Simulation summary

PBEsol predicts that Li2TaNbO6 (lithium tantalum niobium oxide) (space group R3, #146) (P = 4 GPa) has a volume of 10 Å³ per atom.
Measurements on LuTaO4 (P2/c) find a volume of 11.92 Å³/atom (diffraction). RPBE predicts that LuTaO4 (lutetium tantalate) (space group Pc, #7) has a volume of 13 Å³ per atom.